r2SCAN meta-GGA run on cubic RuCu7 [Fm-3m] finished: atomic volume = 12 A^3/atom
DFT (PBEsol) run on RbKLaYO4 [P2/m] finished: atomic volume = 17 A^3/atom
DFT-LDA run on MgCd4SSe4 [R3m] finished: atomic volume = 27 A^3/atom
MACE-MPA-0 (machine-learned potential) run on rhombohedral SnB2TiO6 [R-3], (11-20)-plane biaxial strain: +1.6% finished: atomic volume = 12 A^3/atom
EAM (force field) run on tetragonal TiTa2W3 [P4/mmm] finished: atomic volume = 17 A^3/atom
DFT (PBEsol) run on tetragonal CuAl3As2Te2 [P-4m2] finished: atomic volume = 25 A^3/atom
HSE06 hybrid DFT run on tetragonal NaKSe [P4/nmm] finished: atomic volume = 31 A^3/atom [expt.: NaKSe (Pnma): volume = 28.00 Å³/atom (diffraction)]
MACE-MPA-0 (machine-learned potential) run on monoclinic Y2AgP2O [C2/m] finished: atomic volume = 19 A^3/atom